First-principles data

Calculations on SnCSi [P3m1] with DFT-HSE06 yield a calculated E$_g$^dir of 0.453 eV. Calculations on a neutral Mo vacancy in Mo2CrN3 [P-6m2] (24-atom cell) with DFT (LDA) yield a D(E) averaged from about 0.4 eV below to about 0.4 eV above E$_F$ of 0.581 states/eV per atom. With DFT-r2SCAN, we obtain for a (1 1 0)-oriented B2 RuZr surface [Pm$\bar{3}$m, no. 221] (4.6 Å thick layer) a work function φ of 4.05 eV. Calculations on PdIr [P4/mmm, no. 123] with MACE-MPA-0 (machine-learned potential) yield a Hill shear modulus of 110.0 GPa, a Young's modulus E in the Hill approximation of 289.4 GPa, a second-order elastic constant C$_{11}$ of 444.1 GPa, a second-order elastic constant C$_{12}$ of 154.8 GPa, a second-order elastic constant C$_{13}$ of 201.8 GPa and a second-order elastic constant C$_{33}$ of 348.1 GPa. Calculations on a (0 1 0)-oriented Ga$_2$AlIn$_3$P$_3$As$_3$ surface [Cm, no. 8] (18.3 Å thick layer) with HSE06@PBE yield a calculated E$_g$^dir of 1.525 eV. With PET-OMat-S (machine-learned potential), we obtain for PdLiPt$_3$ [P2/m, no. 10] an incompressibility of 174 GPa. With DFT-r2SCAN, we obtain for NaHS [P21/m] a unit-cell parameter a of 3.901 Å, a b-axis length of 4.436 Å and a cell parameter along the c axis of 5.915 Å. When NaHS (P21/m) is measured, a = 3.916, b = 4.454, c = 5.938 Å (4 K, neutron powder diffraction, on the paper's own axes). Calculations on CuPt-ordered InGaAs2 [R3m] with DFT-PBE yield a mean atomic volume of 26.7 Å3/atom. With revPBE, we obtain for the (010) surface of YCoC2 [Amm2] (9.0 Å film) a calculated energy gap of 0.00 eV. Calculations on a (11$\bar{2}$0)-oriented surface of tungsten phosphide (WP) [P$\bar{6}$m2, no. 187] (6.4 Å thick layer) with DFT-PBEsol yield an E$_{surf}$ of 2.58 J/m². Calculations on zinc metasilicate (ZnSiO$_3$) [C2/m, no. 12] with PBE+rVV10L (remark: doubtful: it includes the strain energy of another functional's geometry) yield a ΔE$_f$ of -2.11 eV/atom. In experiments on ZnSiO3 (orthorhombic, Pbca), the formation enthalpy is -1232 kJ/mol. With DFT-PBE, we obtain for Al$_6$Sb$_4$AsP [P2, no. 3] a unit-cell parameter a of 6.029 Å, a b-axis length of 6.032 Å and a cell parameter along the c axis of 9.512 Å. Calculations on NiPdGe$_2$ [Pmn2$_1$, no. 31] with DFT-PBEsol yield a D(E) averaged from about 0.2 eV below to about 0.2 eV above E$_F$ of 0.292 states/eV per atom. Calculations on Si substituting for As (site 2 of 3) in Be$_4$Ca$_2$As$_3$P [P1, no. 1] (1 out of 15) with DFT-PBE yield a calculated widest gap in the density of states around E$_F$ of 0.505 eV and a calculated HOMO-LUMO gap of 0.000 eV. With DFT-PBE, we obtain for NiPtGeSi [Pm, no. 6] a D(E) averaged from about 0.4 eV below to about 0.4 eV above E$_F$ of 0.338 states/eV per atom. With HSEsol, we obtain for the (100) surface of InGaAsSb [Pmm2] (19.7 Å film) an electron affinity χ of 4.27 eV. Calculations on a (0 1 0)-oriented PbSnSTe surface [Cm, no. 8] (6.6 Å thick layer) with WC yield an electron affinity χ of 4.06 eV. Calculations on O substituting for N in wurtzite GaN [P63mc] (under +2% of biaxial strain in the (0001) plane, 6.25% O) with DFT-PBE yield a calculated widest gap in the density of states around E$_F$ of 1.519 eV and a calculated HOMO-LUMO gap of 0.000 eV. In the lab, undoped GaN (P63mc) shows a band gap of 3.34 eV. With DFT-PBEsol, we obtain for neutral H at an interstitial site in AlGa$_2$N$_3$ [P6$_3$mc, no. 186] (48-atom host supercell) a largest displacement of a host atom of 0.483 Å. With DFT-PBEsol, we obtain for a (11$\bar{2}$0)-oriented Ga$_3$P$_2$As surface [P3m1, no. 156] (7.9 Å thick layer) a calculated E$_g$^dir of 1.527 eV. With DFT-PBEsol, we obtain for a thin (001)-oriented layer of MnMgGe (about 13 Å thick, with gallium in place of the outermost magnesium) a magnetic moment per atom of 0.73 μB per atom. With DFT-PBE, we obtain for MnCo2Pd [P4mm] a unit-cell parameter a of 2.747 Å, a cell parameter along the c axis of 6.828 Å, a crystallographic density D$_x$ of 8.998 g/cc, a mean distance to the closest neighbouring atom of 2.509 Å and a smallest interatomic separation of 2.400 Å. With rSCAN, we obtain for Al2O3 [Pbcn] (remark: doubtful: it includes the strain energy of another functional's geometry) a ΔE$_f$ of -3.30 eV/atom. Measurements on Al2O3 (phase not stated) find a formation enthalpy of -1676 kJ/mol (298.15 K). Calculations on a (11$\bar{2}$0)-oriented surface of gallium oxide (Ga$_2$O$_3$) [R$\bar{3}$, no. 148] (5.1 Å thick layer) with RPBE (remark: doubtful: it includes the strain energy of another functional's geometry) yield an E$_{surf}$ of 0.93 J/m².